DFT results

Crystal & Symmetry & Case & Method & Remark & Result & measured \\
\hline
1T-hafnium disulphide & - & under +1.12% shear between [1-100] and [11-20] & LDA & - & E_strained − E_unstrained 0.519 meV per atom; shear stress 0.698 GPa & - \\
titanium monoarsenide (TiAs) & P6_3/mmc & - & PET-MAD-S 1.6 (machine-learned potential) & - & atomic volume 17 A^3/atom & - \\
BaSrZr2O6 & Cmmm & - & r2SCAN & doubtful: it includes the strain energy of another functional's geometry & E − E(Amm2) -3.32 meV per atom & - \\
rhombohedral KNbO3 & R3m & - & LDA & - & formation energy from the elements -2.9 eV/atom & KNbO3 (orthorhombic perovskite, Amm2): formation enthalpy -1336 kJ/mol (powder, 298 K, oxide melt solution calorimetry with thermochemical cycle) \\
CdPbP2 & P-4m2 & 2 GPa & PBE & without LO-TO splitting & ω_max(Γ) 292 cm⁻¹ & - \\
SnSi3Ge4 & P3m1 & under biaxial strain of -1% in the (11-20) plane & PBEsol & - & strain perpendicular to the (11-20) plane 0.593 % & - \\
potassium iodide (KI) & P6_3/mmc & 3 GPa & PBE & - & static ε_r 5 & KI (phase not stated) at ambient pressure: static permittivity 5.1 (temperature doubtful, printed as about 20 K) \\
wurtzite boron nitride & - & +0.5% [0001] uniaxial strain & PBEsol & - & average strain perpendicular to the loading direction -0.028 % & - \\
trigonal tellurium & P3_121 & under biaxial strain of +1.5% in the (0001) plane & LDA & - & atomic volume 32 A^3/atom & unstrained Te (P3121): volume 34.00 Å³/atom (diffraction) \\
hafnium mononitride (HfN) & P6_3/mmc & - & LDA & - & elastic tensor component C33 613.5 GPa; elastic tensor component C44 159.4 GPa; Poisson's ratio ν_H in the Hill approximation 0.239; speed of sound (longitudinal, polycrystalline) 6.239 km s⁻¹; polycrystalline shear wave velocity 3.654 km s⁻¹; Debye temperature from elastic constants 540.3 K & HfN (B1, Fm-3m): Debye temperature 421 K (calorimetric, computed per mole of metal atoms only, low-temperature specific heat); HfN (Fm-3m): Poisson's ratio 0.28 (sound velocity) \\
In2TlGaTe4 & I222 & -2.4% biaxial strain in the (100) plane & PBEsol & - & atomic volume 29 A^3/atom & - \\
NbWS2Te2 & - & ultrathin sheet, +0.5% in-plane biaxial strain & PET-MAD-S 1.6 (machine-learned potential) & - & E_strained − E_unstrained 0.593 meV per atom; mean normal membrane stress (tension positive) 0.555 N/m & - \\